Simulation summary

- Au4AgCuAl2 [R-3m], +6.75% shear strain between [11-20] and [1-100]: MACE-MPA-0 (machine-learned potential) E(ε) − E(0) 6.708 meV/atom, tangential stress 1.946 GPa
- Ga2TeSe [Ima2], +3% biaxial strain in the (001) plane: LDA E(ε) − E(0) 9.146 meV/atom, mean in-plane stress (negative in compression) 1.977 GPa
- FeCoB2 [Pmc21]: AM05 spin polarization near E_F -64.88 %, largest local magnetic moment (spin contribution) 0.993 μ_B
- Fe4Mn2SiGe [P4/mmm]: r2SCAN (remark: doubtful: it relaxed to a cell whose proportions differ from the given one's by over 8%) density of states N(E) averaged over approximately E_F ± 0.2 eV 0.661 states/eV per atom, spin polarization near E_F -2.54 %, G_VRH 68.62 GPa, isotropic Young's modulus in the Voigt–Reuss–Hill (VRH) scheme 179.7 GPa, second-order elastic constant C11 306.1 GPa, second-order elastic constant C12 4.62 GPa
- HfCo2NiO6 [R3]: r2SCAN atomic volume 10.0 Å3/atom
- PdBaF5 [Immm]: OFR2 density of states N(E) averaged over approximately E_F ± 0.2 eV 0.087 states/eV per atom
- C14 Os2Y, +2.4% biaxial strain in the (0001) plane: r2SCAN calculated bandgap energy 0.00 eV [experiment: unstrained Os2Y (P63/mmc): band gap = 0 eV (a metal, no gap)]
- C20H16Br4FeS8Se8 [P-1]: r2SCAN net magnetic moment μ 0.08 μB/atom